DFT results

wurtzite beryllium monoxide by RPA@r²SCAN => formation energy from the elements -3.08 eV per atom [experimental value: formation enthalpy -610.9 kJ/mol (298 K)]
hexagonal HfMoN₂ (P6̄m2) by DFT-PBEsol => electronic density of states near the Fermi level (within about 0.4 eV) 0.447 states/eV per atom, maximum zone-centre vibrational frequency of the computational cell 625.2 cm⁻¹
orthorhombic MnCu₂SiS₄ (Pmn2₁) by mBJ => largest atomic spin magnetic moment 4.266 Bohr magnetons [experimental value: ordered moment 4.1 μB (for Mn, 2 K, neutron powder diffraction)]
orthorhombic SbF₃ (Swarts reagent) (Cmcm) by G0W0+BSE => binding energy of the first direct exciton 0.785 eV, lowest optically allowed excitonic transition energy 5.917 eV, refractive index at λ = 589 nm from the Bethe–Salpeter equation 1.809 [experimental value: SbF3 (Ama2): refractive index 1.667 (at 589 nm, greatest principal value)]
Sc3AsS2 (C2/m) by BEEF-vdW => electronic density of states near the Fermi level (within about 0.4 eV) 0.485 states/eV per atom
tetragonal Na₂AgAsSe₄ (I4̄), lattice parameters set to Na₂AgAsS₄ values by DSH => calculated min. direct gap 1.706 eV
tetragonal CdZnGe₂Sb₄ (I4̄) by DFT-HSE06 => formation energy from the elements -0.04 eV per atom
monoclinic K₂Cu₂SeS (C2/m) by DFT-PBEsol => vL (polycrystal) 4.494 km/s, polycrystalline shear wave velocity 2.612 km/s, Debye temperature ΘD from the average sound velocity 306.6 K